[DFT (PBEsol)] rock-salt CrN (Fm-3m) (remark: not the ground state): total magnetic moment per atom = 0.87 μB per atom
[DFT (PBEsol)] hexagonal iron monogermanide, spins ferromagnetic: total magnetic moment per atom = 0.67 μB per atom; vs measured: FeGe (cubic B20, P213): saturation moment per atom = 0.5 μB
[DFT (PBEsol)] IrCo₂Ni (P3m1, trigonal): total magnetic moment per atom = 1.13 μB per atom
[DFT (PBEsol)] Mn2PtPd (Pmmm), +2.4% uniaxial strain along [100]: total magnetic moment per atom = 0.00 μB per atom
[DFT (PBE)] NbMnFe₄ (P-6m2, hexagonal), +3% biaxial strain in the (0001) plane, other dimensions held: total magnetic moment per atom = 1.80 μB per atom
[DFT (r2SCAN)] RbFeW₂O₈ (P-3m1, trigonal): total magnetic moment per atom = 0.00 μB per atom
[DFT (PBE)] dititanium trioxide (P-31c, trigonal): total magnetic moment per atom = 0.06 μB per atom
[DFT (PBEsol)] NiF2 (P42/mnm), on the lattice of MnF2: total magnetic moment per atom = 0.00 μB per atom
[PBE+U] EuTl16Al12 (I-43m): total magnetic moment per atom = 0.26 μB per atom
[DFT (PBE)] W2CoAl5 (P4/mmm), +1.5% uniaxial strain along [100], other dimensions held: total magnetic moment per atom = 0.21 μB per atom
[DFT (r2SCAN)] awaruite (Ni₃Fe), on the lattice of Ni3Al: total magnetic moment per atom = 1.32 μB per atom; vs measured: unstrained Ni3Fe (Pm-3m): saturation moment per atom = 1.183 μB (magnetic induction)
[PBE+U] FeCoNb2O8 (Cm): total magnetic moment per atom = 0.08 μB per atom
[WC] Fe₃Zn (Fm-3m, cubic), at 5 GPa: total magnetic moment per atom = 1.66 μB per atom
[PBE+rVV10L+U] CdMnTe2 (Cmmm), +2% biaxial strain in the (100) plane, other dimensions held: total magnetic moment per atom = 0.00 μB per atom
[DFT (PBE)] gamma′-Fe4C (Pm-3m), +2.4% uniaxial strain along [110], other dimensions held: total magnetic moment per atom = 1.65 μB per atom
[vdW-DF] TaNb3Co8 (P3m1), spins alternating (11-20) planes (remark: doubtful): total magnetic moment per atom = 0.00 μB per atom
[PBE+D3(BJ)] AlVS₄ (P-6m2, hexagonal), on the lattice of CrVS4: total magnetic moment per atom = 0.10 μB per atom
[AM05] La₂FeScO₆ (P4/mmm, tetragonal), on the lattice of La2FeAlO6: total magnetic moment per atom = 0.21 μB per atom
[DFT (PBEsol)] Ca₂CuFeO₄ (P4/mmm, tetragonal), +3.6% biaxial strain in the (001) plane, other dimensions held: total magnetic moment per atom = 0.43 μB per atom
[DFT (r2SCAN)] Sr₃CrMnO₇ (Aea2, orthorhombic): total magnetic moment per atom = 0.00 μB per atom
[DFT-LDA] TiVO₄ (P2₁/c, monoclinic), -1.6% uniaxial strain along [100]: total magnetic moment per atom = 0.16 μB per atom
[DFT (PBE)] KCr₃O₈ (C2/m, monoclinic), +2% uniaxial strain along [001]: total magnetic moment per atom = 0.25 μB per atom
[DFT (PBEsol)] gadolinium monobismuthide (Fm-3m, cubic), +1.6% biaxial strain in the (111) plane, other dimensions held: total magnetic moment per atom = 3.49 μB per atom
[DFT (PBEsol)] CoCu (P-6m2), -1.6% uniaxial strain along [11-20]: total magnetic moment per atom = 0.83 μB per atom
[DFT (PBE)] Cu2ZnSnO4 (P-3m1), -2.4% biaxial strain in the (0001) plane (remark: doubtful: the smearing may have much effect on the result): total magnetic moment per atom = 0.00 μB per atom
[DFT (r2SCAN)] MnFePt₃Ni₃ (P-4m2, tetragonal), +3% biaxial strain in the (001) plane: total magnetic moment per atom = 1.32 μB per atom
[DFT-LDA] CaMnBi2 (P4/nmm) (remark: not the ground state): total magnetic moment per atom = 0.84 μB per atom
[PBE+U] eskolaite (chromium sesquioxide), +2% biaxial strain in the (10-10) plane: total magnetic moment per atom = 0.00 μB per atom
[r2SCAN0] CdMn2O4 (I41/a) (remark: not the ground state): total magnetic moment per atom = 1.14 μB per atom
[DFT (PBEsol)] NdIr₃B₂ (P6/mmm, hexagonal), -2.4% uniaxial strain along [11-20]: total magnetic moment per atom = 0.53 μB per atom
[revPBE] FeCoPt₂ (Pmmm, orthorhombic): total magnetic moment per atom = 1.39 μB per atom
[PW91] TiMnSi₂ (Pmn2₁, orthorhombic): total magnetic moment per atom = 0.23 μB per atom